With r2SCAN, we obtain for Th2SiAs in P4/mmm a computed E_g of 0.00 eV.
Calculations on hexagonal SrThN2 in P63/mmc with r2SCAN+rVV10 yield a calculated density of 7.97 g/cm³, an E_hull (compound itself excluded from the hull) of 21 meV atom⁻¹ and a cohesive energy of 6.05 eV atom⁻¹.
With r2SCAN, we obtain for UIrGa5 in P4/mmm an average volume per atom of 18.1 Å^3/atom. In the lab, it shows a volume of 17.96 Å³/atom (diffraction).
Calculations on BiSb2Te in R-3m with r2SCAN yield a calculated density of 7.62 g/cm³, an E_hull (compound itself excluded from the hull) of 185 meV atom⁻¹, a cohesive energy of 2.34 eV atom⁻¹ and a D(E_F) of 0.66 per eV per atom.